Simulation summary

Li2AlBZrO6 (R3m) by DFT (PBEsol) => volume 12.4 Å³/atom
In₄Au (Ccce) by r2SCAN meta-GGA => volume 24.9 Å³/atom
K2Ge2Cl3Br3 (P-4m2) by PET-OMAD-S (machine-learned potential) => volume 29.7 Å³/atom
TlLiCl₃ (Fm-3m) by rSCAN => volume 33.6 Å³/atom
lepidocrocite (HFeO2) (Cmcm), at 10 GPa by r2SCAN meta-GGA (remark: not the ground state; doubtful: the cell's symmetry or starting geometry may have kept it from a lower structure) => volume 8.3 Å³/atom; vs experiment: HFeO2 (Cmcm) at ambient pressure: volume 9.26 Å³/atom (diffraction)
AuLuGe (P6₃mc), -0.75% [11-20] uniaxial strain by DFT (PBE) => volume 20.4 Å³/atom; vs experiment: unstrained AuLuGe (P63mc): volume 19.68 Å³/atom (diffraction)
CuCoNb (Imma) by PET-OMat-S (machine-learned potential) => volume 13.3 Å³/atom
Pb₃Sn₂Si₃ (Pm) by DFT (PBE) => volume 31.8 Å³/atom
NiPtRu₂Ge₄ (Pm), (001) in-plane biaxial strain of +0.8% by DFT (PBE) => volume 15.2 Å³/atom
CrNbN (P4/nmm), (001) in-plane biaxial strain of -0.5% by rev-vdW-DF2 => volume 11.1 Å³/atom; vs experiment: unstrained CrNbN (P4/nmm): volume 11.36 Å³/atom (diffraction)
NiSi2 (Fm-3m) by vdW-DF-C09 => volume 13.4 Å³/atom; vs experiment: volume 13.17 Å³/atom (diffraction)
ordered Ba₀.₅Sr₀.₅TiO₃ (Pm), under an applied pressure of 4 GPa by PBEsol+U (remark: doubtful) => volume 12.1 Å³/atom